DFT results

formula	symmetry	case	theory	V/N [A^3/atom]	experiment
Na4LiAlO4	No. 15	-	DFT (PBE)	13.1	-
Ca2FeO4	No. 64	-	r2SCAN meta-GGA	11.7	-
RbLi4Br5	No. 82	-	r2SCAN meta-GGA	28.9	-
Ba2CdAs2	No. 36	-	r2SCAN meta-GGA	32.9	volume 32.18 Å³/atom (150 K, diffraction)
BaZr(PO4)2	No. 164	-	r2SCAN meta-GGA	15.2	-
Li4BN2(N3)	No. 123	-	r²SCAN+rVV10	12.2	-
LaGdRu6C2	Fm-3m	-	r2SCAN meta-GGA	14.6	-
Rb2NbVH6	P-3m1	-	r²SCAN+rVV10	16.7	-
K3Zn8Sb6As2	No. 139	-	r²SCAN+rVV10	24.9	-
NaCl-type LaTe	-	-	vdW-DF3-opt2	33.3	volume 33.32 Å³/atom (diffraction)
BaMg4GeSb2	No. 160	-	HSEsol	28.3	-
CoPSe	P213	-	r²SCAN+rVV10	14.4	-
CsK2Au3As2	R-3m	-	r2SCAN meta-GGA	29.2	-
Rb3CuF5	No. 71	-	r2SCAN meta-GGA	18.3	-
Mg2MnWO6	R3	-	r²SCAN+U	10.8	-
Lu6FeSb2	No. 189	-	r2SCAN meta-GGA	25.1	volume 24.87 Å³/atom (diffraction)
Cr4O5	I-4m2	-	r2SCAN meta-GGA	10.5	-
Li3NdAs2	No. 164	-	r2SCAN meta-GGA	18.6	-
Lu2Cr2O7	No. 92	-	r²SCAN+U	12.7	-
NiPtAl3	No. 164	-	r2SCAN meta-GGA	14.8	-
AlF3	Cmmm	-	HSE06 hybrid DFT	12.5	AlF3 (R-3c): volume 10.90 Å³/atom (diffraction)
Fe3Co2Si3	P63/mcm	-	DFT (PBE)	11.2	-
CuVF8	No. 13	-	r²SCAN+U	12.6	-
Mn2NiBe	P4mm	-	r²SCAN+rVV10	11.3	-
Cs3W2F9	No. 160	-	r²SCAN+U	19.8	-
La5Pb3Br	No. 193	-	DFT (PBE)	32.7	-
MgThF6	R-3	no spin	r²SCAN+rVV10	14.6	-
BaSO4	I41/a	-	DFT (PBE)	14.9	BaSO4 (Pnma): volume 14.45 Å³/atom (diffraction)
Li4SnTeI4	No. 129	spin polarisation off	r²SCAN+rVV10	28.4	-
AgCrS2	No. 160	-	r2SCAN meta-GGA	18.3	volume 17.93 Å³/atom (4 K, diffraction)
RbGd2F7	No. 65	-	DFT (PBE)	18.8	-
HgSnF6	No. 148	-	optB86b-vdW	15.1	-